First-principles data

At the PBEsol level, orthorhombic Ta₄Nb₄SiCN₄ (C222, #21) shows a mean atomic volume of 12.8 Å³/atom.
At the CHGNet 0.3.0 (machine-learned potential) level, BiSbSTe2 (Pm) (+1.5% biaxial strain in the (001) plane) (remark: doubtful: it relaxed to a cell whose proportions differ from the given one's by over 8%) shows a mean atomic volume of 36.3 Å³/atom.
According to rev-vdW-DF2, monoclinic Sn₄S₃Se₅ (Cm, #8) (-1.5% biaxial strain in the (010) plane) has a mean atomic volume of 24.5 Å³/atom.
At the PBE level, tetragonal Cu₂TlInSe₄ (I-4, #82) (-1.2% uniaxial strain along [001]) shows a mean atomic volume of 26.0 Å³/atom.
According to PET-OMAD-S (machine-learned potential), tetragonal RbBaInP₂ (P-4m2, #115) has a mean atomic volume of 38.9 Å³/atom.
At the PBEsol level, cubic Pb₃HgTaP₄ (P-43m, #215) (at 8 GPa) shows a mean atomic volume of 24.9 Å³/atom.
According to PBEsol, In4GaP3Sb2 (R3m) (-1.5% biaxial strain in the (11-20) plane) has a mean atomic volume of 27.4 Å³/atom.
According to PET-OMAD-S (machine-learned potential), orthorhombic Zr₃Ti₅Si₈ (Pmm2, #25) has a mean atomic volume of 15.6 Å³/atom.
At the PBEsol level, Ti2Ga (P63/mmc) shows a mean atomic volume of 15.6 Å³/atom. As measured, it has a volume of 16.15 Å³/atom (diffraction).
According to revTPSS, CuAu-ordered InGaP2 (P-4m2) has a mean atomic volume of 23.0 Å³/atom.
According to rev-vdW-DF2, NiPd3 (Pm-3m) has a mean atomic volume of 14.0 Å³/atom.
At the PBEsol level, cubic potassium hexafluoronickelate (K₂NiF₆) (Fm-3m, #225) shows a mean atomic volume of 14.3 Å³/atom.